Simulation summary

compound & space group & system & theory & remark & result & experimental value \\
\hline
LaFe2C2 & I4/mmm & +4.5% biaxial strain in the (001) plane & MACE-MPA-0 (machine-learned potential) & - & V/N 12.9 Å^3/atom & - \\
Mn3Mo & Immm & - & SevenNet-0 (machine-learned potential) & doubtful: it relaxed to a cell whose proportions differ from the given one's by over 8% & isotropic shear modulus μ (Hill approximation) 36.16 GPa; VRH-averaged elastic modulus E 103.3 GPa; Poisson's ratio (Hill) 0.428; polycrystalline longitudinal sound velocity 5.703 km/s; transverse acoustic velocity vT in polycrystalline form 2.017 km/s; Debye temperature from elastic wave velocities 296.6 K & - \\
rock salt aluminum nitride & - & -3.6% biaxial strain in the (001) plane & HISS & - & calculated minimum direct band gap 8.653 eV & AlN (F-43m): smallest direct gap 5.93 eV (film, spectroscopic ellipsometry) \\
In2Al2AsBi3 & P-4m2 & - & DFT-r2SCAN & - & V/N 32.5 Å^3/atom & - \\
InGa3AsBi3 & R3m & - & DFT-HSE06 & - & V/N 31.2 Å^3/atom & - \\
SrLaAg2Ga2 & P-3m1, #164 & - & DFT (LDA) & - & DOS within ~0.2 eV of EF 0.934 states/eV per atom & - \\
CdSiP2 & I-42d & +2.4% uniaxial strain along [110] & DFT-r2SCAN & - & εs 12.4 & - \\
Pb3Ge2S3Se2 & R3m, #160 & - & DFT-PBEsol & doubtful: the cell is unstable against strain in DFT & elastic stiffness c11 87.10 GPa; elastic stiffness c12 38.66 GPa; elastic stiffness c13 37.53 GPa; elastic stiffness c33 73.50 GPa; elastic stiffness c44 -5.99 GPa & - \\
hafnium nitride & P6_3/mmc, #194 & - & DFT-r2SCAN & - & room-temperature resistivity 17.0 μΩ cm & HfN (Fm-3m): resistivity 33 μΩ cm (295 K, handbook value) \\
GaOF & R3m, #160 & at 6 GPa & HSE06+D3 & - & calculated bandgap energy 5.57 eV & - \\
SnGeSi4 & P3m1 & +0.8% uniaxial strain along [0001] & PBEsol+SOC & - & DOS within ~0.4 eV of EF 0.106 states/eV per atom & - \\
VGe & P2_13, #198 & - & HISS & - & V/N 13.7 Å^3/atom & - \\
CaFe2Si2 & I4/mmm & -2% uniaxial strain along [100] & DFT-HSE06 & - & calculated bandgap energy 0.00 eV & - \\
SrThBr6 & R-3, #148 & -1% biaxial strain in the (0001) plane & DFT-r2SCAN & - & perpendicular strain ε⊥ along the (0001) normal 0.919 % & - \\
Ga2SeS3 & P1, #1 & - & GLLB-SC & - & calculated bandgap energy 2.04 eV & - \\
W3Fe5 & P4/mmm, #123 & - & MACE-MPA-0 (machine-learned potential) & - & lowest zone-center optical phonon frequency (negative if imaginary) 65.15 cm⁻¹ & - \\